Computed values

Formula, Symmetry, Case, Functional, Volume [Å³/atom], measured
Co₂Pt₂NiAl, C2/m, -, PET-OMat-S (machine-learned potential), 12.9, -
In₄Ge₄Te₃S, Pm, -, PET-OMat-S+D3(BJ) (machine-learned potential), 29.8, -
tantalum disilicide, Cmcm, -, hybrid DFT (HSE06), 14.9, TaSi2 (P6422): volume 14.47 Å³/atom (diffraction)
Ag₄C₄N₄Te₃S, Pm, -, MACE-MPA-0 (machine-learned potential), 25.6, -
C₃H₅N₉, P1̄, P = 1.5 GPa, PET-MAD-S 1.6+D3(BJ) (machine-learned potential), 8.9, "C3H5N9 (P-1) at ambient pressure: volume 9.92 Å³/atom (150 K, diffraction)"
TiRh₂Al₅, Cm, -0.8% axial strain in the [001] direction, PET-MAD-S 1.6 (machine-learned potential), 15.0, -
In₂Ga₃P₄As, Cm, -, GFN1-xTB (tight binding), 23.8, -
Ti₃NbC₂N₂, R3m, -4.5% axial strain in the [112̄0] direction, PET-OMat-S (machine-learned potential), 10.0, -
CaHgGe, Pnma, -, PET-MAD-S 1.6 (machine-learned potential), 23.3, -
titanium tritelluride, P4/mmm, biaxially strained by -2% in the (110) plane, DFT (r2SCAN), 28.0, -
B4N3P, Amm2, -, r2SCAN0, 7.2, -
Na₂AlH₅, P4/mmm, biaxially strained by +3.6% in the (110) plane, DFT-PBEsol, 12.4, -
Ba₂CaTcO₆, I4/m, -, SCAN+rVV10, 14.4, -
Sc4SbTe4, C2/m, +1% uniaxial strain along [001], HISS, 27.8, -
SnO, Pmn21, -1.5% biaxial strain in the (100) plane, r2SCAN+rVV10, 18.4, "unstrained SnO (P4/nmm): volume 18.13 Å³/atom (296 K, diffraction)"
LiZrCoSi, F4̄3m, -, hybrid DFT (HSE06), 12.9, -
monoclinic barium bismuthate, C2/m, biaxially strained by -1.5% in the (001) plane, DFT-PBEsol, 16.1, unstrained BaBiO3 (C2/m): volume 16.35 Å³/atom (diffraction)
CoAu₅, P4/mmm, -, r2SCAN+rVV10, 16.4, -
AlInB₈P₆Sb₄, Pm, +1% axial strain in the [010] direction, DFT (r2SCAN), 16.5, -
SnPb₂Si₁₃, P4̄2m, -, DFT-PBEsol, 22.8, -
Cu2CdSiTe4, C2, -, DFT (r2SCAN), 28.1, -
In₄Al₂P₅As, P3m1, biaxially strained by -1.6% in the (0001) plane, DFT-PBEsol, 23.6, -
AgCuHgSnSe₄, Aem2, -, DFT-PBEsol, 25.9, -
Mg₂CuInSe₄, P1, "Cm ordered phase, 46% dissimilar pairs", DFT (r2SCAN), 25.4, -
W₂Ru₅Ir, Amm2, -, DFT-PBEsol, 13.9, -
Pb2ZrSnO6, Pm, -, DFT (r2SCAN), 14.3, -
tin ditelluride, P6₃mc, -, vdW-DF3-opt2, 31.2, -
Ag₅Zn₃, Cmmm, -, MACE-MPA-0 (machine-learned potential), 16.7, -
Ga₄Se₃S, P3m1, -, r2SCAN+D3(BJ), 23.7, -
Mg₃Zn₃Se₄Te₂, P3m1, -, DFT (r2SCAN), 26.5, -
Fe3CoNi8, Cmmm, +0.5% biaxial strain in the (001) plane, PET-OMat-S (machine-learned potential), 11.1, -
Ti₂Cu₃, I4/mmm, biaxially strained by +0.5% in the (001) plane, DFT-PBEsol, 13.4, unstrained Ti2Cu3 (I4/mmm): volume 13.77 Å³/atom (diffraction)